At the r2SCAN level, Be3As4Se [P-4m2] shows a net magnetic moment of 0.00 μB/atom.

According to r²SCAN+DMFT at 600 K with a fixed double counting, paramagnetic, Nb4V3Mn11 [P-3m1] has a paramagnet's gap by DMFT of 0.0 eV, a largest instantaneous local moment along one axis by DMFT of 3.41 μB and a paramagnet's largest lasting local moment along one axis by DMFT of 3.12 μB.

At the r²SCAN+U level, tetragonal CuO2Pt [I4122] shows a net magnetic moment of 0.00 μB/atom.

According to r²SCAN+U, monoclinic Mn2O3 [C2/c] has a net magnetic moment of 0.00 μB/atom.

At the r²SCAN+rVV10 level, Ag2BiGeO5 [Pbca] shows a volume of 14.8 Å³/atom.

According to r2SCAN, monoclinic PdSi6 [P21/m] has a volume of 19.0 Å³/atom.

At the r²SCAN+rVV10 level, orthorhombic HfO7Ta2 [Pna21] shows a calculated band gap of 3.11 eV.

At the r²SCAN+U level, monoclinic BaF2O8P2V3 [C2] shows a largest atomic moment of 2.09 μB, a magnetisation of 0.00 T and a lead of parallel spins over the best other order of -296.6 meV per magnetic atom.

At the r2SCAN level, hexagonal NV2Zn [P63/mmc] (spin-restricted) shows a density of 6.53 g/cm³, a cohesive energy of 4.65 eV/atom and a states at Fermi level of 0.685 per eV per atom.

According to r²SCAN+DMFT at 600 K, paramagnetic, monoclinic N8Ti5V2 [C2/m] (double counting: following, bands: r2scan, kelvin: 600) has a paramagnet's gap by DMFT of 0.0 eV.

According to HSE06, orthorhombic Al2MgSe4 [Pnma] has a calculated least direct gap of 3.13 eV and a calculated band gap with spin-orbit coupling of 3.01 eV.

At the r2SCAN level, monoclinic ErFeZn2 [C2/m] (remark: 4f moments left out) shows a largest atomic moment of 2.90 μB, a magnetisation of 0.45 T and a size of the spin polarisation at Fermi level of 17 %.

According to HSE06, rhombohedral Li4MnO6 [R3c] has a net magnetic moment of 0.00 μB/atom.

According to r2SCAN, a cubic B6Mn22Pd(100) slab [Fm-3m] has a surface energy of 2.33 J/m2.

At the r²SCAN+U level, rhombohedral MnO3Zr [R-3] shows a net magnetic moment of 0.00 μB/atom.

At the HSE06 level, triclinic C2Cr3Mg2O12Sc [P1] shows a calculated least direct gap of 4.49 eV.

According to HSE06, hexagonal AlAs2KSi [P63mc] has a calculated least direct gap of 1.11 eV and a calculated band gap with spin-orbit coupling of 1.03 eV.

According to HSE06+D3, monoclinic C2O5Zr [C2/c] has a volume of 12.7 Å³/atom.

At the HSE06 level, trigonal NOSbTh2 [P3m1] shows a calculated band gap of 0.24 eV.

According to r2SCAN, a rhombohedral OZr3(11-26) slab [R-3c] has a surface energy of 2.01 J/m2.

According to r²SCAN+U, a monoclinic BaCr2F9Na(021) slab [P21/c] has a surface energy of 0.64 J/m2.

According to r2SCAN, trigonal As2GeY2 [P3m1] has a bulk modulus of 73 GPa.

At the r²SCAN+rVV10 level, triclinic CHfO4 [P1] shows a density of 5.46 g/cm³, an energy above competing phases of 48 meV/atom and a cohesive energy of 6.87 eV/atom.

At the r²SCAN+rVV10 level, a tetragonal F4KMoNaO2(111) slab [P4/nmm] shows a surface energy of 0.17 J/m2.

At the r2SCAN level, tetragonal AlFeGa2 [P42nm] shows a density of 5.98 g/cm³, an energy above competing phases of 4 meV/atom and a cohesive energy of 3.63 eV/atom.

At the r2SCAN level, orthorhombic MnS4Sc2 [Imma] shows a bulk modulus of 77 GPa.

According to r2SCAN, a trigonal B31C4Tm2(0001) slab [P-3m1] has a surface energy of 2.32 J/m2.

Experiment gives In2Te3 (F-43m) a formation enthalpy of -191.7 kJ/mol, or -0.3974 eV/atom. According to r²SCAN+rVV10, Bi2Te3-type In2Te3 (spin-restricted) has a formation energy of -0.37 eV/atom.

According to HSE06, triclinic CsS4Ta [P-1] has a calculated band gap of 1.81 eV.

At the r²SCAN+U level, orthorhombic BeF6Mg2 [Pnma] shows a volume of 10.5 Å³/atom.

Experiment gives InSb (F-43m) a volume of 33.85 Å³/atom (diffraction). At the r²SCAN+rVV10 level, wurtzite InSb shows a volume of 34.7 Å³/atom.

According to r²SCAN+U, Li3Mg2Ni2RuO8 [Fmm2] has a shear modulus of 91 GPa and a Young's modulus of 225 GPa.